HSE06 predicts that tetragonal AgInSiSe4 (I-4) has a volume of 26.3 Å³/atom. optB88-vdW predicts that tetragonal BaCu2O2 (I41/amd) (+3% uniaxial strain along [001]) has a volume of 16.7 Å³/atom. In the lab, unstrained BaCu2O2 (I41/amd) shows a volume of 16.48 Å³/atom (diffraction). r2SCAN gives rhombohedral CrPt2Al4 (R-3m) a volume of 15.3 Å³/atom. GFN1-xTB (tight binding) predicts that guanajuatite (Bi2Se3) (+1.5% uniaxial strain along [010]) (remark: doubtful: it relaxed to a cell whose proportions differ from the given one's by over 8%) has a volume of 25.3 Å³/atom. When unstrained Bi2Se3 (Pnma) is measured, the volume is 28.11 Å³/atom (diffraction).